{"formula": "HfZr2GeO8", "sg": "Amm2", "case": "P = 6 GPa", "xc": "PBEsol", "cell volume per atom [A^3/atom]": 10.5}
{"formula": "SnOS", "sg": "P4/nmm", "xc": "LDA", "computed band-gap energy [eV]": 0.00}
{"formula": "CoAl7", "sg": "Pmmm", "case": "+1% biaxial strain in the (001) plane", "xc": "PBE", "N(E) within ~0.2 eV of EF [states/eV per atom]": 0.374, "strain energy [meV per atom]": 1.723, "⟨σ∥⟩ (tension positive) [GPa]": 1.817}
{"formula": "Pb4SSe3", "sg": "P4/mmm", "xc": "PET-MAD-S 1.6 (machine-learned potential)", "cell volume per atom [A^3/atom]": 28.9}
{"formula": "Mn4As2P", "sg": "Cmcm", "xc": "PBE", "lattice constant a [Å]": 3.259, "b [Å]": 13.32, "c-axis length [Å]": 17.48}
{"formula": "Zn2Sn3O8", "sg": "C2/m", "xc": "PBEsol", "cell volume per atom [A^3/atom]": 12.4}
{"formula": "W3Ge2Si4", "sg": "Cm", "case": "P = 4 GPa", "xc": "PBEsol", "computed band-gap energy [eV]": 0.00}
{"formula": "CrSnO3", "sg": "R3", "xc": "PBEsol", "remark": "not the ground state", "net magnetization [μB per atom]": 0.00}
{"formula": "NiS", "sg": "Fm-3m", "case": "-0.5% biaxial strain in the (001) plane", "xc": "PBEsol", "crystal density [g cm⁻³]": 6.015, "⟨dNN⟩ [Å]": 2.316, "minimum distance from Ni to its nearest neighbors [Å]": 2.316, "largest Ni–ligand distance in the first coordination shell [Å]": 2.335, "out-of-plane strain ε⊥ for the (001) orientation [%]": 0.288, "lab value": "unstrained NiS (phase not stated): density = 5.5 g/cm³ (298 K, hexagonal)"}
{"formula": "SnSi3Ge4", "sg": "Amm2", "case": "(001) biaxial strain, ε = -1%", "xc": "PBE", "lattice constant a [Å]": 4.020, "b [Å]": 8.057, "c-axis length [Å]": 11.59, "crystal density [g cm⁻³]": 4.367, "⟨dNN⟩ [Å]": 2.441, "minimum distance from Ge to its nearest neighbors [Å]": 2.390}
{"formula": "IrCo3GeSi3", "sg": "Pm", "xc": "r2SCAN", "computed band-gap energy [eV]": 0.00}
{"formula": "NiSi2", "sg": "Fm-3m", "xc": "PBE", "N(E) within ~0.2 eV of EF [states/eV per atom]": 0.304, "mean magnitude of the group velocity on the Fermi surface [10⁵ m/s]": 6.856, "Voigt–Reuss–Hill shear modulus [GPa]": 47.34, "VRH-averaged elastic modulus E [GPa]": 128.1, "elastic tensor component C11 [GPa]": 181.2, "elastic tensor component C12 [GPa]": 126.9}
{"formula": "KTlTeCl6", "sg": "P4_2/mmc", "xc": "HSE06@PBE", "computed band-gap energy [eV]": 3.00}
{"formula": "Mn6Ni16P7", "sg": "Fm-3m", "xc": "PBE", "net magnetization [μB per atom]": 0.83}
{"formula": "Cd4SSeTe2", "sg": "Pm", "case": "(001) biaxial strain, ε = +2.4%", "xc": "optB88-vdW", "strain energy [meV per atom]": 6.607, "⟨σ∥⟩ (tension positive) [GPa]": 1.393}
{"formula": "L21 MnCu2Al", "xc": "PET-OMat-S (machine-learned potential)", "lowest optical phonon frequency at Γ (imaginary shown as negative) [cm⁻¹]": 148.2}
{"formula": "RbP2BiSe6", "sg": "P21", "case": "on the lattice of KP2BiSe6", "xc": "HSE06@PBE", "computed direct band gap [eV]": 2.731}
{"formula": "Si", "sg": "Ia-3", "case": "(001) biaxial strain, ε = -2%", "xc": "PBE", "cell volume per atom [A^3/atom]": 17.9, "lab value": "unstrained Si (Ia-3): volume = 18.26 Å³/atom (diffraction)"}
{"formula": "TiCoSi", "sg": "Pnma", "case": "+3% uniaxial strain along [010], other dimensions held", "xc": "PBE", "⟨dNN⟩ [Å]": 2.423, "minimum distance from Si to its nearest neighbors [Å]": 2.311, "largest Si–ligand distance in the first coordination shell [Å]": 2.676}
{"formula": "ZnCd2Hg3S3Te3", "sg": "Cm", "case": "(001) biaxial strain, ε = -1%", "xc": "PBEsol", "strain energy [meV per atom]": 1.507, "⟨σ∥⟩ (tension positive) [GPa]": -0.870}
{"formula": "MnCo3", "sg": "P4/mmm", "xc": "PBE", "cell volume per atom [A^3/atom]": 10.6}
{"formula": "wurtzite GaSb", "case": "at the lattice parameters of AlSb", "xc": "AM05", "elastic tensor component C44 [GPa]": 25.10, "Poisson's ratio from the Hill-averaged bulk and shear moduli": 0.232, "polycrystalline longitudinal sound velocity [km s⁻¹]": 4.051, "transverse acoustic velocity vT in polycrystalline form [km s⁻¹]": 2.392, "elastic-constant Debye temperature TD [K]": 254.8, "lab value": "unstrained GaSb (F-43m): Poisson's ratio = 0.248 (isotropic average of measured elastic constants), longitudinal speed of sound = 4.26 km/s (298 K), transverse speed of sound = 2.52 km/s, Debye temperature = 265 K (bulk value)"}
{"formula": "VAsBr", "case": "nanosheet", "xc": "PBE", "remark": "doubtful: the smearing may have much effect on the result", "highest spin magnetic moment among all atomic sites [μ_B]": 0.670}
{"formula": "Li2CdSnSi2", "sg": "R3m", "xc": "MACE-MPA-0 (machine-learned potential)", "lowest optical phonon frequency at Γ (imaginary shown as negative) [cm⁻¹]": 57.02}